DFT results

Within PET-OMat-S (machine-learned potential), Sn2Cu (Fm-3m, no. 225) is found to have a volume of 23 Å³/atom.
Within r2SCAN meta-GGA, a sheet of HfZrSe4 (+2% biaxial strain in its plane) is found to have an ionization energy of 6.1 eV.
Within r2SCAN meta-GGA, TaNbN2 (Cm) (remark: doubtful) is found to have an energy of formation of -1.3 eV/atom.
orthorhombic tridymite (SiO2) (C2221) (+3% uniaxial strain along [010]) was studied in revPBE+D3(BJ) (remark: doubtful), where its hole mass (harmonic mean over directions) equals 2.529 m_e.
Li7VO6 (R3) was studied in DFT (PBEsol), where its elastic constant C13 equals 62.70 GPa, its elastic constant C33 equals 171.2 GPa, its elastic constant C44 equals 72.54 GPa, its Poisson's ratio (Hill average) equals 0.279, its longitudinal speed of sound in a polycrystal equals 7.881 km/s and its transverse speed of sound in a polycrystal equals 4.365 km/s.
Within PET-MAD-S 1.6 (machine-learned potential), InGa2PBi2 (I-4m2, no. 119) (remark: without LO-TO splitting) is found to have a top optical phonon of 292 cm-1.
Hf2ZrSnS8 (R3m, no. 160) was studied in SevenNet-l3i5 (machine-learned potential), where its elastic constant C44 equals 26.44 GPa, its Poisson's ratio (Hill average) equals 0.335, its longitudinal speed of sound in a polycrystal equals 4.185 km/s, its transverse speed of sound in a polycrystal equals 2.087 km/s and its elastic Debye temperature equals 252.4 K.
ordered In0.25Ga0.625Al0.125N (Cm, no. 8) (biaxially strained by +3% in the (100) plane) was studied in DFT (PBEsol), where its hole mass (harmonic mean over directions) equals 0.368 m_e, its energy relative to the unstrained cell equals 23.16 meV/atom and its mean in-plane stress, positive in tension equals 9.794 GPa.
Ba2SrHf3O9 (Amm2, no. 38) (lattice fixed to that of Ba2SrTi3O9) was studied in DFT (PBEsol), where its mean distance to the nearest neighbour equals 2.138 Å and its mean distance from the Hf site to its 6 nearest neighbours equals 1.982 Å.
Within PET-OMat-S (machine-learned potential), HgSiNP (P3m1, no. 156) is found to have a shear modulus (Hill average) of 32.39 GPa, a Young's modulus (Hill average) of 86.46 GPa, an elastic constant C11 of 134.1 GPa, an elastic constant C12 of 52.58 GPa, an elastic constant C13 of 54.51 GPa and an elastic constant C33 of 207.9 GPa.
Experiment gives ZnS (P63mc) a volume of 19.81 Å³/atom (diffraction). Within Stillinger-Weber (force field), ZnS (zinc sulfide) (P3m1, no. 156) is found to have a volume of 20 Å³/atom.
In the lab, C (Fd-3m) shows a band gap of 5.45 eV (diamond, undoped). diamond (carbon) was studied in HSEsol, where its theoretical band gap equals 5.2 eV.
Within LAK, MnNiP (Pnma, no. 62) is found to have a density of states within about 0.4 eV of the Fermi level of 0.554 states/eV per atom, a spin polarisation near the Fermi level of -21.37 % and a largest spin moment on one atom of 2.953 μB.
KAlZr2O6 (Amm2, no. 38) was studied in SevenNet-l3i5+D3(BJ) (machine-learned potential), where its energy of formation equals -2.8 eV/atom.
Within DFT (PBE), ordered Ta0.5Nb0.5Co2 (F-43m, no. 216) (-0.8% [001] uniaxial strain) is found to have a net moment of 0.2 μB/atom.
Within PET-MAD-S 1.6 (machine-learned potential), SnPbSi (P3m1, no. 156) is found to have an energy of formation of 0.3 eV/atom.